First-principles data

HSEsol run on BiIn2SbTe6, two-dimensional crystal finished: calculated E_g = 0.37 eV
PET-OMAD-S (machine-learned potential) run on cubic rhenium molybdenum oxide (Re3MoO12) (space group #229) finished: lowest zone-center optical phonon frequency (negative if imaginary) = 74.38 cm-1
Stillinger-Weber (force field) run on zinc blende ZnS (space group #216), +2.4% [111] uniaxial strain finished: elastic strain energy = 2.199 meV atom⁻¹, longitudinal stress in uniaxial tension (+) or compression (−) = 1.340 GPa
LDA run on CsRb3Au4 (space group P4/mmm), P4/mmm order with 50% unlike pairs finished: mean atomic volume = 30.8 A^3/atom
GGA-PBE run on tetragonal CoCuAl3 intermetallic (space group #107), (001) plane strained biaxially by +2% finished: electronic DOS in a window of about ±0.2 eV centered on the Fermi energy = 0.401 states/eV per atom, direction-averaged in-plane stress σ_ip (positive for tension) = 1.949 GPa
GGA-PBEsol run on rhombohedral ordered Hf0.5Ti0.5O (space group #166), at a pressure of 15 GPa finished: relative volume change = -5.599 %
WC run on KLaIrO4 (space group I4mm) finished: electronic DOS in a window of about ±0.2 eV centered on the Fermi energy = 0.523 states/eV per atom
GGA-PBE run on cubic KNaGeF6 (space group #216), (001) plane strained biaxially by -0.5% (remark: without LO-TO splitting) finished: ω_max(Γ) = 605 cm-1
optB88-vdW run on NaLaRu2O6 (space group I-42m) finished: net magnetization = 0.34 Bohr magnetons per atom
PET-OMAD-S (machine-learned potential) run on tetragonal yttrium indium gallium nitride (Y3In2GaN6) (space group #99) (remark: without LO-TO splitting) finished: ω_max(Γ) = 758 cm-1
LDA run on rhombohedral magnesium silicon nitride (space group #160), at the lattice parameters of MgGeN2 finished: C33 = 253.2 GPa, C44 = 63.57 GPa
PET-MAD-S 1.6 (machine-learned potential) run on tetragonal strontium tungstate (space group #141), at the lattice parameters of CaWO4 finished: C11 = 214.9 GPa, C12 = 84.40 GPa, C13 = 74.61 GPa, C33 = 226.8 GPa, C44 = 9.05 GPa
PBE+U run on monoclinic VAs3O9 (space group #9) finished: unit cell dimension a = 12.03 Å, lattice parameter b = 7.092 Å, c-axis length = 10.10 Å, interaxial angle β in the conventional cell = 93.00 °
SevenNet-l3i5 (machine-learned potential) run on monoclinic Al2AsN (space group #8), (010) plane strained biaxially by +0.5% finished: mean atomic volume = 15.9 A^3/atom
PBE+U run on monoclinic MnTi2As2O10 (space group #14) finished: E_f = -2.48 eV per atom
r2SCAN+rVV10 run on orthorhombic niobium aluminum boride (NbAlB4) (space group #47), (100) plane strained biaxially by +1.2% finished: electronic DOS in a window of about ±0.2 eV centered on the Fermi energy = 0.208 states/eV per atom
HSEsol run on MgZnO2 (space group R-3m), +1% uniaxial strain along [0001] finished: calculated lowest direct band-gap energy E_dir = 3.945 eV; vs lab value: MgZnO2 (alloy, P63mc): band gap 4.5 eV (film)
GGA-PBEsol run on Mn3AgN (space group P-4m2), +2% biaxial strain in the (001) plane, other dimensions held finished: electronic DOS in a window of about ±0.4 eV centered on the Fermi energy = 0.840 states/eV per atom, highest spin moment of any atom = 3.074 μ_B, direction-averaged in-plane stress σ_ip (positive for tension) = 5.834 GPa; vs lab value: unstrained Mn3AgN (Pm-3m): ordered moment 3.1 μB (powder, for Mn, 4.2 K, neutron diffraction)
GGA-PBE run on ZrCuHg2 (space group F-43m) finished: mean atomic volume = 19.2 A^3/atom; vs lab value: volume 21.07 Å³/atom (diffraction)
LDA run on Cs2ZnS2 (space group Ibam) finished: mean atomic volume = 29.6 A^3/atom
LDA run on cubic ordered Sc0.75In0.25N (space group #221) finished: bulk modulus B_0 = 218 GPa
LDA run on Mo3ReS8 (space group Pmm2) finished: electronic DOS in a window of about ±0.4 eV centered on the Fermi energy = 0.242 states/eV per atom
GGA-PBEsol run on tetragonal Cs2FBr (space group #123) finished: E_f = -2.16 eV per atom
PBE+D3(BJ) run on trigonal tellurium (space group #152), +3% [1-100] uniaxial strain finished: unit cell dimension a = 4.401 Å, c-axis length = 5.919 Å, density = 6.522 g/cm³, nearest-neighbor distance averaged over all atoms = 2.907 Å, shortest Te–neighbor distance in the first coordination shell = 2.904 Å, maximum first-shell bond length around tellurium = 2.914 Å; vs lab value: unstrained Te (hexagonal-rhombohedral, P3121): density 6.24 g/cm³ (293 K); unstrained Te (trigonal, P3121): a = 4.46 Å
revTPSS run on monoclinic HfZr2MoC2N2 (space group #8), (001) plane strained biaxially by +1.5% finished: electronic DOS in a window of about ±0.2 eV centered on the Fermi energy = 0.493 states/eV per atom
GGA-PBE run on Ga2AlAs2Sb (space group I-4m2) finished: mean atomic volume = 25.7 A^3/atom
MACE-MPA-0 (machine-learned potential) run on trigonal Ga2AlP2As (space group #156) finished: bulk modulus B_0 = 82 GPa
GGA-PBEsol run on orthorhombic Sb2WO6 (space group #41) (remark: doubtful) finished: conduction-band effective mass = 1.26 mₑ
LDA run on AlCu (space group P4/nmm) finished: electronic DOS in a window of about ±0.2 eV centered on the Fermi energy = 0.243 states/eV per atom, mean Fermi speed = 8.833 10⁵ m/s
GGA-PBE run on trigonal Zn3SSeTe (space group #156) finished: density = 4.947 g/cm³, nearest-neighbor distance averaged over all atoms = 2.456 Å, unit cell dimension a = 4.098 Å, c-axis length = 10.04 Å, Zn-site bond length averaged over the 4 nearest neighbours = 2.513 Å
r²SCAN run on beta-SrCN2 (space group R-3m) finished: lowest zone-center optical phonon frequency (negative if imaginary) = 207.0 cm-1
GGA-PBEsol run on hexagonal RhPtCu6 intermetallic (space group #187) finished: unit cell dimension a = 5.179 Å, c-axis length = 4.197 Å, density = 11.57 g/cm³, nearest-neighbor distance averaged over all atoms = 2.558 Å